Computed values

Q: What does r2SCAN, quasi-harmonic to first order give for Nd2Zn6SnGe2 in #38?
A: The αV/3 at 300 K (r2SCAN) is 18.7 ppm/K, the mode-averaged Grüneisen parameter at 300 K calculated with the r²SCAN functional is 2.15 and the constant-volume thermal pressure coefficient at 300 K from the r2SCAN functional is 4.41 MPa/K.

Q: What does r2SCAN, quasi-harmonic to first order give for TiTa3Al3 in #187?
A: The αV/3 at 300 K (r2SCAN) is 7.7 ppm/K, the mean αL (r²SCAN, 300–1000 K) is 8.2 ppm/K, the mode-averaged Grüneisen parameter at 300 K calculated with the r²SCAN functional is 1.63 and the constant-volume thermal pressure coefficient at 300 K from the r2SCAN functional is 3.76 MPa/K.

Task: estimate the r2SCAN, quasi-harmonic to first order result for Pt2HfO6 in #31.
Answer: αV/3 at 300 K (r2SCAN) 3.6 ppm/K, mean αL (r²SCAN, 300–1000 K) 4.9 ppm/K, mode-averaged Grüneisen parameter at 300 K calculated with the r²SCAN functional 0.92 and constant-volume thermal pressure coefficient at 300 K from the r2SCAN functional 2.42 MPa/K

Task: estimate the r2SCAN, quasi-harmonic to first order result for half-Heusler ZrCoSb.
Answer: αV/3 at 300 K (r2SCAN) 7.8 ppm/K, mean αL (r²SCAN, 300–1000 K) 8.2 ppm/K, mode-averaged Grüneisen parameter at 300 K calculated with the r²SCAN functional 1.62 and constant-volume thermal pressure coefficient at 300 K from the r2SCAN functional 3.36 MPa/K
Experimentally, it has a linear thermal expansion coefficient of 8.8 10⁻⁶/K (polycrystal, 96% dense, 300 to 1073 K, push-rod dilatometer).

Q: What does r2SCAN, quasi-harmonic to first order give for WRe8C in #31?
A: The αV/3 at 300 K (r2SCAN) is 5.6 ppm/K, the mean αL (r²SCAN, 300–1000 K) is 5.9 ppm/K, the mode-averaged Grüneisen parameter at 300 K calculated with the r²SCAN functional is 2.31 and the constant-volume thermal pressure coefficient at 300 K from the r2SCAN functional is 6.37 MPa/K.

Q: What does r2SCAN, quasi-harmonic to first order give for Zn4B6O13 in I-43m?
A: The αV/3 at 300 K (r2SCAN) is 3.3 ppm/K, the mean αL (r²SCAN, 300–1000 K) is 5.3 ppm/K, the mode-averaged Grüneisen parameter at 300 K calculated with the r²SCAN functional is 0.76 and the constant-volume thermal pressure coefficient at 300 K from the r2SCAN functional is 1.93 MPa/K.

Task: estimate the r2SCAN, quasi-harmonic to first order result for NiZn2 in #63.
Answer: αV/3 at 300 K (r2SCAN) 15.9 ppm/K, mean αL (r²SCAN, 300–1000 K) 16.6 ppm/K, mode-averaged Grüneisen parameter at 300 K calculated with the r²SCAN functional 2.07 and constant-volume thermal pressure coefficient at 300 K from the r2SCAN functional 6.68 MPa/K

Task: estimate the r2SCAN, quasi-harmonic to first order result for TlBaO3 in #74.
Answer: αV/3 at 300 K (r2SCAN) 15.4 ppm/K, mean αL (r²SCAN, 300–1000 K) 17.3 ppm/K, mode-averaged Grüneisen parameter at 300 K calculated with the r²SCAN functional 1.98 and constant-volume thermal pressure coefficient at 300 K from the r2SCAN functional 4.66 MPa/K

Q: What does r2SCAN, quasi-harmonic to first order give for LiTi2N3 in #63?
A: The αV/3 at 300 K (r2SCAN) is 9.0 ppm/K, the mean αL (r²SCAN, 300–1000 K) is 11.1 ppm/K, the mode-averaged Grüneisen parameter at 300 K calculated with the r²SCAN functional is 1.39 and the constant-volume thermal pressure coefficient at 300 K from the r2SCAN functional is 3.61 MPa/K.

Q: What does r2SCAN, quasi-harmonic to first order give for CrNiSb2 in #164?
A: The αV/3 at 300 K (r2SCAN) is 12.8 ppm/K, the mean αL (r²SCAN, 300–1000 K) is 13.2 ppm/K, the mode-averaged Grüneisen parameter at 300 K calculated with the r²SCAN functional is 1.62 and the constant-volume thermal pressure coefficient at 300 K from the r2SCAN functional is 3.36 MPa/K.

Q: What does r2SCAN, quasi-harmonic to first order give for PKU-5 (Al4B6O15)?
A: The αV/3 at 300 K (r2SCAN) is 4.1 ppm/K, the mean αL (r²SCAN, 300–1000 K) is 5.8 ppm/K, the mode-averaged Grüneisen parameter at 300 K calculated with the r²SCAN functional is 0.54 and the constant-volume thermal pressure coefficient at 300 K from the r2SCAN functional is 1.23 MPa/K.

Q: What does r2SCAN, quasi-harmonic to first order give for NbCo in #221?
A: The αV/3 at 300 K (r2SCAN) is 6.1 ppm/K, the mean αL (r²SCAN, 300–1000 K) is 6.4 ppm/K, the mode-averaged Grüneisen parameter at 300 K calculated with the r²SCAN functional is 1.33 and the constant-volume thermal pressure coefficient at 300 K from the r2SCAN functional is 3.56 MPa/K.